DFT results

Crystal	Symmetry	System	Functional	Remark	Result	observed
Nb2WZn	P4/mmm	-	HSE06	-	volume 16.4 Å³ per atom	-
MnAlF5	Immm, orthorhombic	under biaxial strain of +1.6% in the (100) plane	PBEsol	-	lowest ω_opt(Γ) (< 0 if imaginary) 72.54 cm-1	-
ordered TiMoS0.5Se3.5	P3m1, trigonal	-	rev-vdW-DF2	-	average DOS within approximately ±0.4 eV of the Fermi level 0.307 states/eV per atom	-
Sc3CoIn2	P4/mmm, tetragonal	under biaxial strain of +2.4% in the (110) plane	WC	-	average DOS within approximately ±0.2 eV of the Fermi level 0.561 states/eV per atom; largest atomic spin magnetic moment 0.846 Bohr magnetons	-
ordered CuAl0.5Ga0.5S2	I-4, tetragonal	-	PBEsol	doubtful	static relative permittivity 9.8	-
Nb2CuRh	C2/m, monoclinic	-	HSE06	-	computed bandgap energy 0.00 eV	-
ordered InAs0.25P0.75	Pm-3m, cubic	+2% strain applied along the [110] axis	LDA (VWN)	-	computed bandgap energy 0.00 eV	-
InGaTe5	Cmc2_1, orthorhombic	-	revPBE0	-	computed bandgap energy 1.98 eV	-
SnPbGe2Te6	P312, trigonal	-	rVV10	-	bulk modulus K 27 GPa	-
MgBiSbF8	Cm	-	HSE06+D3(BJ)	-	effective mass of electrons 1.72 m_e	-
InGa3P3Sb	P3m1	on the lattice of InGa3As3Sb	PBEsol	without LO-TO splitting	ω_max(Γ) 326 cm-1	-
GdScO2	R-3m, rhombohedral	pressure: 12 GPa	MACE-MPA-0 (machine-learned potential)	without LO-TO splitting	ω_max(Γ) 643 cm-1	-
ordered TiMo0.5W0.5Ge2Si2	C222, orthorhombic	-	r2SCAN	-	average DOS within approximately ±0.4 eV of the Fermi level 0.333 states/eV per atom; highest Γ-point phonon frequency of the simulation cell 398.1 cm-1; mixing energy relative to TiWGe2Si2 and TiMoGe2Si2 in the F222 structure -0.167 meV per atom	-
Ta2ZnC	R-3m	-	LDA	-	average DOS within approximately ±0.2 eV of the Fermi level 0.323 states/eV per atom; Fermi velocity averaged over the Fermi surface 3.655 10⁵ m/s	-
TiRu	Pnma	-	r2SCAN+rVV10	-	E_f -0.47 eV atom⁻¹	TiRu (Pm-3m): formation enthalpy -154 kJ/mol (by calorimetry)
HfFe4Au	F-43m, cubic	-	PBEsol	without LO-TO splitting	ω_max(Γ) 326 cm-1	-
LiPdP	F-43m, cubic	-	r2SCAN	-	room-temperature resistivity 16.4 uOhm cm	-
CaMnCr4Se8	F-43m, cubic	-0.5% strain applied along the [111] axis	HISS	-	total magnetic moment per atom 1.21 μ_B/atom	-
lutetium orthotantalate	P2/c, monoclinic	-	HSE06	without LO-TO splitting	ω_max(Γ) 833 cm-1	-
silicon(IV) sulfide	Pna2_1, orthorhombic	under biaxial strain of -0.75% in the (001) plane	HSE06	-	volume 22.1 Å³ per atom	unstrained SiS2 (I-42d): volume 21.34 Å³/atom (diffraction)
ordered ZrS0.5Se0.5Te	P3m1, trigonal	+0.5% strain applied along the [11-20] axis	rVV10	-	volume 28.1 Å³ per atom	-
ZrPd3Si2	P6/mmm, hexagonal	-	HISS	without LO-TO splitting	ω_max(Γ) 415 cm-1	-
magnesium germanium diphosphide	I-42d, tetragonal	-	GLLB-SC	-	computed bandgap energy 2.53 eV	MgGeP2 (sphalerite, F-43m): band gap 2.0 eV
LiSi2P3	Imm2, orthorhombic	strained +1.5% in shear between [001] and [100]	PBEsol+D3(BJ)	doubtful: the gap is so narrow that the bands may be crossed or inverted	computed E_g^dir 0.262 eV	-